DFT results

trigonal KAgCeCl6 (P-31c); hybrid DFT (HSE06); computed minimum direct band gap 2.08 eV; computed band gap with SOC 1.92 eV; computed minimum vertical band gap in the presence of SOC 1.93 eV
monoclinic C10H10Cl4OTi2 (P21/c); hybrid DFT (HSE06); computed minimum direct band gap 3.39 eV; computed band gap with SOC 3.39 eV
BaNiF6 (R-3m); hybrid DFT (HSE06); computed minimum direct band gap 4.07 eV; computed band gap with SOC 4.06 eV
rhombohedral ZnInPS (R3m); hybrid DFT (HSE06); computed minimum direct band gap 1.70 eV; computed band gap with SOC 1.67 eV
monoclinic Nb2Ir2SnGe (Pm); hybrid DFT (HSE06); computed minimum direct band gap 1.55 eV; computed band gap with SOC 1.20 eV; computed minimum vertical band gap in the presence of SOC 1.48 eV
trigonal CaPuTiO6 (P-31c); hybrid DFT (HSE06); computed minimum direct band gap 2.57 eV
monoclinic PbNi3(P2O7)2 (P21/c); hybrid DFT (HSE06); computed minimum direct band gap 5.47 eV; computed band gap with SOC 5.37 eV
NaCa2SbBr8 (P2/m); hybrid DFT (HSE06); computed minimum direct band gap 3.16 eV; computed band gap with SOC 3.05 eV; computed minimum vertical band gap in the presence of SOC 3.05 eV
triclinic RuMo2Te4 (P-1); hybrid DFT (HSE06); computed minimum direct band gap 0.44 eV; computed band gap with SOC 0.20 eV; computed minimum vertical band gap in the presence of SOC 0.25 eV
orthorhombic SrIn2PaCl8 (Pmmm); hybrid DFT (HSE06); computed minimum direct band gap 2.66 eV
orthorhombic BaIn2O4 (Pnma); hybrid DFT (HSE06); computed minimum direct band gap 3.49 eV; computed band gap with SOC 3.36 eV [measured: BaIn2O4 (monoclinic, P21/c): band gap 2.8 eV (powder, diffuse reflectance)]
monoclinic Ba2UNpS6 (P21/c); hybrid DFT (HSE06); computed minimum direct band gap 1.12 eV